Computed values

- tetragonal Cs2KAuO2 [P42/mnm]: r2SCAN+rVV10 average volume per atom 26.2 A^3/atom
- rhombohedral SrPb2TeO6 [R-3]: r²SCAN net magnetic moment μ 0.00 μB/atom
- tetragonal Rb2MgCrF6 [P4/mbm]: r2SCAN+U average volume per atom 14.2 A^3/atom
- BaBiO2Br [C2/m]: vdW-DF3-opt2 average volume per atom 23.1 A^3/atom
- rhombohedral Ni6H [R-3]: r²SCAN average volume per atom 9.3 A^3/atom
- cubic Fe3Co3Ga2 [Im-3m]: PBE net magnetic moment μ 1.40 μB/atom
- orthorhombic Na3MgO(PO4) [Pna21]: r²SCAN theoretical E_g 3.95 eV
- tetragonal Na4UO5 [I4/m]: PBE average volume per atom 13.7 A^3/atom
- orthorhombic CoFeVO4 [Imma]: r2SCAN+U net magnetic moment μ 0.00 μB/atom
- triclinic CuAu3S2 [P-1]: r²SCAN average volume per atom 22.5 A^3/atom
- La2Be2O4Te [C222]: PBE average volume per atom 15.5 A^3/atom
- rhombohedral YNb4N3 [R-3m]: r²SCAN average volume per atom 13.7 A^3/atom
- tetragonal UCr4C4 [I4/m], no spin: r²SCAN theoretical E_g 0.00 eV
- fluorite CdF2 [Fm-3m]: mBJ theoretical TB-mBJ direct–fundamental bandgap difference ΔE_g 0.39 eV
- monoclinic V11FeB8 [P2/m]: r²SCAN average volume per atom 9.7 A^3/atom
- cubic Cu3GaTiSe4 [P-43m]: HSE06 under pressure (with r2SCAN's cells and pressures) HSE06 hydrostatic gap deformation potential ∂E_g/∂ln V 5.56 eV, HSE06 volume deformation potential of the minimum direct band gap 5.56 eV
- tetragonal Th4OsAs3 [P4/nmm]: r²SCAN average volume per atom 26.8 A^3/atom
- monoclinic Sr2CaWO6 [P21/c]: HSE06 theoretical minimum direct energy gap 4.70 eV; vs experiment: band gap 3.6 eV (powder, diffuse reflectance)
- cubic Li6VCl8 [Fm-3m]: r2SCAN+U average volume per atom 18.0 A^3/atom; vs experiment: volume 18.18 Å³/atom (diffraction)
- tetragonal RbMn2AsPo [I4mm]: r²SCAN energetic preference for ferromagnetism over the lowest-lying alternative ordering -331 meV per magnetic atom
- ThIr2In [P63/mmc]: r²SCAN enthalpy of formation -0.65 eV per atom
- K2O2 [P63/mmc]: PBE net magnetic moment μ 0.00 μB/atom
- tetragonal LaRu2P2 [I4/mmm]: r²SCAN B_0 126 GPa; vs experiment: bulk modulus 105 GPa (ThCr2Si2-type tetragonal (uncollapsed), single crystal, high-pressure single-crystal x-ray diffraction)
- rhombohedral NiO(OH) [R-3m]: r²SCAN average volume per atom 8.4 A^3/atom